N12 predicts that dimorphite (As4S3) has a calculated energy gap of 2.10 eV.
DFT-LDA gives SnAl2ZnN4 in Pm, no. 6 (-1% (001) biaxial strain) a volume per atom of 11.5 A^3/atom.
DFT (PBEsol) predicts that Ga5NPAs3 in Cm, no. 8 has a volume per atom of 19.4 A^3/atom.
WC gives ZnNi6Mn in P-6m2, no. 187 (uniaxially strained by -3.6% along [1-100]) a DOS near EF (about ±0.2 eV) of 0.999 states/eV per atom, a degree of spin polarisation around EF of -35.55 % and a highest spin moment of any atom of 3.054 μB.
DFT (r2SCAN) gives SnPbSTe in P21/m, no. 11 a calculated energy gap of 0.69 eV.
hybrid DFT (HSE06) gives Zn6Fe in Fm-3m, no. 225 (spin-polarized, FM) (remark: doubtful) a degree of spin polarisation around EF of -10.51 %.
rVV10 gives C2H8FN4O4P in Cc, no. 9 (remark: without LO-TO splitting) a highest Γ-point phonon frequency of 3472 cm-1.
DFT (PBEsol) gives ordered Cs0.25Rb0.25K0.5Cl in P2/m, no. 10 a transverse acoustic velocity vT in polycrystalline form of 1.786 km s⁻¹ and a θD from elastic constants of 182.7 K.
DFT-LDA predicts that B2 VRu in Pm-3m has a volume per atom of 12.8 A^3/atom. Measurements on it find a volume of 13.50 Å³/atom (diffraction).
SG4 predicts that Al8AuPd7 in Cm, no. 8 has a volume per atom of 15.3 A^3/atom.
DFT (r2SCAN) predicts that LaBaPSe in R3m, no. 160 (in the SrLaPSe lattice) has an electron band mass of 0.35 m0.
DFT (PBEsol) gives Ba2GeSe4 in P21/m, no. 11 a volume per atom of 29.9 A^3/atom. As measured, it has a volume of 30.72 Å³/atom (diffraction).
DFT (r2SCAN) predicts that RuNi7Si8 in Cm has an average nearest-neighbor distance at the 10-coordinate Ru site of 2.529 angstrom.
Stillinger-Weber (force field) gives ordered Cd0.25Hg0.75S in R3m, no. 160 (uniaxially strained by +0.8% along [1-100]) a volume per atom of 25.1 A^3/atom.
DFT (PBEsol) predicts that RuCo6 in C2/m has a DOS near EF (about ±0.2 eV) of 1.454 states/eV per atom, a degree of spin polarisation around EF of -27.83 % and a highest spin moment of any atom of 1.680 μB.
PET-MAD-S 1.6 (machine-learned potential) gives Cs2TeAt6 in I4/mmm an enthalpy of formation of -1.01 eV atom⁻¹.
HISS gives CuAg3 in Pmmn, no. 59 a calculated energy gap of 0.00 eV.
vdW-DF-C09 predicts that NbGeAs in P4/nmm, no. 129 has a volume per atom of 17.1 A^3/atom.
rev-vdW-DF2 predicts that Ga6InN4As3 in R3m, no. 160 has a DOS near EF (about ±0.4 eV) of 0.111 states/eV per atom.
PET-OMat-S (machine-learned potential) gives ordered Ag2Si0.5Ge0.5S3 in P1, no. 1 a volume per atom of 22.3 A^3/atom.
PET-OMat-S+D3(BJ) (machine-learned potential) gives ordered Rb1.5KLi0.5P in R-3m, no. 166 an elastic constant C11 of 31.61 GPa, an elastic constant C12 of 15.40 GPa, an elastic constant C13 of 2.89 GPa, an elastic constant C33 of 32.08 GPa and an elastic constant C44 of 2.93 GPa.
DFT (r2SCAN) gives ordered Ta0.5Nb0.5WCo4 in P3m1, no. 156 (-4.5% uniaxial deformation along [1-100], cell otherwise fixed) a calculated energy gap of 0.00 eV.
DFT (PBEsol) predicts that CdLi2GeSe3Te in Cm, no. 8 has an electron band mass of 0.16 m0.
MACE-MPA-0 (machine-learned potential) predicts that Co4V3TaGe4 in P-1, no. 2 has a transverse acoustic velocity vT in polycrystalline form of 2.812 km s⁻¹ and a θD from elastic constants of 397.0 K.